ScCoFeGe2 (I-4m2), -2.25% biaxial strain in the (001) plane by GGA-PBEsol → volume 14.1 Å³/atom
orthorhombic Al2CuIrAg2 (F222) by PET-OMAD-S (machine-learned potential) → volume 15.8 Å³/atom
Ag2Al2SSe3 (C2) by GGA-PBEsol → volume 23.1 Å³/atom
Cd3Zn2Se2Te3 (R3m), -1.5% biaxial strain in the (0001) plane by r²SCAN+D3(BJ) → volume 28.9 Å³/atom
tetragonal AuAs (P4/nmm) by rVV10 → volume 20.5 Å³/atom
NbTa2C2 (R-3m) by r2SCAN meta-GGA → volume 12.8 Å³/atom
WPd4 (I4/m) by MACE-MPA-0 (machine-learned potential) → volume 15.2 Å³/atom
hexagonal Zn3Pt2Sc (P6/mmm), -0.5% biaxial strain in the (0001) plane by GGA-PBEsol → volume 15.8 Å³/atom
trigonal In3As2Sb (P3m1) by PET-OMat-S (machine-learned potential) → volume 31.9 Å³/atom
tetragonal ordered Ge0.3Si0.7 (I-4m2) by GFN1-xTB (tight binding) → volume 22.6 Å³/atom
orthorhombic Al2GaNiRh2Ti3 (Amm2) by r2SCAN meta-GGA → volume 14.6 Å³/atom
triclinic AgO2F6 (P-1), at 1 GPa by HSE06+D3(BJ) (remark: doubtful: the cell isn't fully relaxed) → volume 12.9 Å³/atom
rhombohedral Al4Ga3InP8 (R3m) by HSE06 hybrid DFT → volume 21.1 Å³/atom
A15 iron (Pm-3n), +1.2% biaxial strain in the (001) plane by MACE-MPA-0 (machine-learned potential) → volume 11.9 Å³/atom [experimental value: unstrained Fe (Im-3m): volume 11.64 Å³/atom (10 K, diffraction)]
Co2NiAl3 (C2/m), -1.5% biaxial strain in the (001) plane by PET-OMat-S (machine-learned potential) → volume 12.0 Å³/atom
hexagonal LuKO2 (P63/mmc) by PBE0 → volume 15.4 Å³/atom